## HfTi4Nb2N7 (space group R3m)
PBE results
volume: 10.3 Å³/atom

## InFeCrO4 (space group R3m)
PET-OMat-S (machine-learned potential) results
shear modulus (Hill average): 27.26 GPa
Young's modulus (Hill average): 76.91 GPa
elastic constant C11: 184.8 GPa
elastic constant C12: 164.1 GPa
elastic constant C13: 94.87 GPa
elastic constant C33: 218.6 GPa

## ordered W0.5Mo0.5Se1.5Te0.5 (space group P3m1)
rev-vdW-DF2 results
volume: 21.7 Å³/atom

## hexagonal GeSb4Te7 (space group P-3m1)
vdW-DF results
formation energy: -0.14 eV/atom
lab value: formation enthalpy -135.32 kJ/mol (layered tetradymite-like, 298 K, silver-saturated, extrapolated from 455-505 K, EMF of galvanic cells)

## Sc2Ge2Te5 (space group P-3m1)
GW (G0W0 from PBE) results
calculated smallest direct gap: 1.029 eV

## TaWMoP3 (space group P3m1), +4.5% uniaxial strain along [0001]
PET-MAD-S 1.6 (machine-learned potential) results
volume: 15.1 Å³/atom

## ordered In0.6Ga0.4As (space group I-4m2), (100)-plane biaxial strain: -0.5%
GFN1-xTB (tight binding) results
energy relative to the unstrained cell: 0.353 meV/atom
mean in-plane stress, positive in tension: -0.436 GPa

## VZr2TaSi4 (space group Pmmm)
PET-OMAD-S (machine-learned potential) results
remark: without LO-TO splitting
highest zone-center phonon: 376 cm-1

## YScAlN3 (space group C2/m)
PBE results
volume: 11.7 Å³/atom

## zinc-blende Si0.5Ge0.5, (001)-plane biaxial strain: -1%
r2SCAN results
remark: without LO-TO splitting
highest zone-center phonon: 421 cm-1
lab value: Si0.5Ge0.5 (diamond-type random alloy, Fd-3m): highest zone-centre phonon 490 cm⁻¹ (film, 300 K, Raman scattering)

## Ga2Al4As3Sb3 (space group Cm), biaxially strained by +1.5% in the (100) plane, cell otherwise fixed
PBEsol results
mean distance to the nearest neighbour: 2.530 Å
shortest distance from Sb to its first shell of neighbours: 2.629 Å
longest distance from Sb to its first shell of neighbours: 2.701 Å

## Ba4AlFeNb2O12 (space group Amm2), [010] axis strained uniaxially by +3%
CHGNet 0.3.0 (machine-learned potential) results
remark: doubtful
energy relative to the unstrained cell: 6.311 meV/atom
uniaxial stress, positive in tension: 5.079 GPa

## Rb3Sb (space group Fm-3m), at a pressure of 2 GPa
r2SCAN results
calculated smallest direct gap: 1.735 eV
lab value: Rb3Sb (cubic, Li3Bi type, Fm-3m): band gap 1.0 eV (p-type)

## Ba3Mg2Hf3Bi10 (space group Amm2)
PBE results
volume: 30.8 Å³/atom

## Ru2Ni2Cu (space group C2/m)
PBEsol results
lattice constant a: 8.569 Å
lattice constant b: 2.581 Å
lattice constant c: 6.247 Å
density: 10.70 g/cm³
mean distance to the nearest neighbour: 2.489 Å
β of the conventional cell: 120.6 °

## AgAl (space group Pmmn), biaxially strained by +2.4% in the (010) plane, cell otherwise fixed
EAM (force field) results
remark: doubtful: it relaxed to a cell whose proportions differ from the given one's by over 8%
lowest optical phonon at the zone centre (negative if imaginary): 71.36 cm⁻¹